According to optPBE-vdW, Ni9Zn2Sb in P4/mmm has a density of states N(E) averaged over approximately E_F ± 0.4 eV of 1.043 states/eV per atom, a spin polarization near E_F of -27.05 % and a maximum spin magnetic moment on a single atom of 0.402 μB. At the PBEsol level, a Sb dopant on a P site (SbP) (next to 3 Mo and 3 Ta) in TaWMo2P4 in P3m1 (1 out of 16) shows a density of states N(E) averaged over approximately E_F ± 0.4 eV of 0.408 states/eV per atom. According to MN15-L, neutral S on the C site (SC) in Y4CNS2 in P-3m1 (supercell of 32 atoms) has a density of states N(E) averaged over approximately E_F ± 0.4 eV of 0.292 states/eV per atom. At the PBEsol level, a C dopant on a N site (CN) in SrLaRh2N2 in P-4m2 (1 out of 8) shows a density of states N(E) averaged over approximately E_F ± 0.4 eV of 0.361 states/eV per atom. According to HSE06, Mo substituting for Nb (site 1 of 2) in Ti5Nb3N8 in P-1 (1 in 6) has a density of states N(E) averaged over approximately E_F ± 0.4 eV of 0.300 states/eV per atom. At the r2SCAN+D3(BJ)-ATM level, a neutral Al-site vacancy (VAl) in C15 ytterbium dialuminide (supercell of 24 atoms) (remark: doubtful: the average over energy may be far from the value at the Fermi level itself, and can even change the other way) shows a density of states N(E) averaged over approximately E_F ± 0.4 eV of 3.087 states/eV per atom. According to vdW-DF2, a Te dopant on a Ti site (TeTi) in 1T-titanium(IV) selenide in P-3m1 (1 out of 9) has a density of states N(E) averaged over approximately E_F ± 0.4 eV of 0.342 states/eV per atom. At the PBEsol level, a neutral Te-site vacancy (VTe) (next to 3 La, 1 Sc and 2 Y) in La3Y2ScTe6 in C2/m (supercell of 36 atoms) shows a density of states N(E) averaged over approximately E_F ± 0.4 eV of 0.696 states/eV per atom. According to r2SCAN, FeCoNi3Pt3 in C2/m has a density of states N(E) averaged over approximately E_F ± 0.4 eV of 0.740 states/eV per atom, a spin polarization near E_F of -64.33 %, a G_VRH of 104.6 GPa, a Hill-averaged Young's modulus of 271.4 GPa, a maximum spin magnetic moment on a single atom of 3.419 μB and a ν_H of 0.297. At the HISS level, a Hf dopant on a Zr site (HfZr) in zirconium tritelluride in P21/m (1 out of 8) (remark: doubtful) shows a density of states N(E) averaged over approximately E_F ± 0.4 eV of 0.192 states/eV per atom. According to HSE06, a Sn dopant on a Sb site (SnSb) in anti-Th3P4-type Gd4Sb3 (1 out of 12) has a density of states N(E) averaged over approximately E_F ± 0.4 eV of 0.296 states/eV per atom, a spin polarization near E_F of 87.62 %, a total magnetic moment per cell of 123 μB and a maximum spin magnetic moment on a single atom of 7.448 μB. At the HISS level, a neutral Ta vacancy (site 1 of 3) in Ta3MoAs3P in Cm (24-atom cell) shows a density of states N(E) averaged over approximately E_F ± 0.4 eV of 0.230 states/eV per atom. At the HSE06 level, a neutral F-site vacancy (VF) (site 2 of 3) in AgHgF6 in P-1 (supercell of 32 atoms) (remark: doubtful: the average over energy may be far from the value at the Fermi level itself, and can even change the other way) shows a density of states N(E) averaged over approximately E_F ± 0.4 eV of 0.134 states/eV per atom. According to HSE12, a Li dopant on a Ti site (LiTi) in C54 titanium disilicide (dopant: Li, 12.5%) has a density of states N(E) averaged over approximately E_F ± 0.4 eV of 0.270 states/eV per atom. In experiments on MgV2O4 (tetragonally distorted spinel, I-4m2), the ordered moment is 0.47 μB (for V, neutron diffraction). According to HSE06, MgV2O4 in Imma has a density of states N(E) averaged over approximately E_F ± 0.4 eV of 0.000 states/eV per atom and a maximum spin magnetic moment on a single atom of 1.687 μB. According to PBEsol, a vanadium dopant on a Si site in Co3Si in P63/mmc (1 out of 6) has a density of states N(E) averaged over approximately E_F ± 0.4 eV of 1.304 states/eV per atom. At the r2SCAN+rVV10 level, a neutral O interstitial in Ru6IrAg in P4/mmm (32-atom cell) shows a density of states N(E) averaged over approximately E_F ± 0.4 eV of 1.041 states/eV per atom. According to HSE06, neutral Pd on the Cu site (PdCu) in LaPd8Cu4 in C2/m (supercell of 26 atoms) has a density of states N(E) averaged over approximately E_F ± 0.4 eV of 0.389 states/eV per atom. According to BEEF-vdW, an Al dopant on a Ge site (AlGe) in Fe2Pt5Ge in Pbam (1 out of 4) has a density of states N(E) averaged over approximately E_F ± 0.4 eV of 0.925 states/eV per atom, a total magnetic moment per cell of 0.000 μB and a maximum spin magnetic moment on a single atom of 3.061 μB. According to r2SCAN+SOC, a neutral Sc-site vacancy (VSc) (site 5 of 5) in MgSc14Hf in P4/mmm (supercell of 32 atoms) has a density of states N(E) averaged over approximately E_F ± 0.4 eV of 1.620 states/eV per atom. According to r2SCAN, MgIr4Zn2Ga in P4/mmm has a density of states N(E) averaged over approximately E_F ± 0.4 eV of 0.519 states/eV per atom. According to r2SCAN+rVV10, neutral Ti on the Zn site (TiZn) (next to 4 Ni and 8 Zn) in Ti2NiZn5 in I4/mmm (supercell of 32 atoms) has a density of states N(E) averaged over approximately E_F ± 0.4 eV of 0.618 states/eV per atom. According to LDA, Y6RhZn in C2/m has a density of states N(E) averaged over approximately E_F ± 0.4 eV of 1.293 states/eV per atom. At the HSE06 level, a neutral Ni self-interstitial (Ni(i)) in Ni2In2Bi in P3m1 (supercell of 30 atoms) shows a density of states N(E) averaged over approximately E_F ± 0.4 eV of 0.350 states/eV per atom.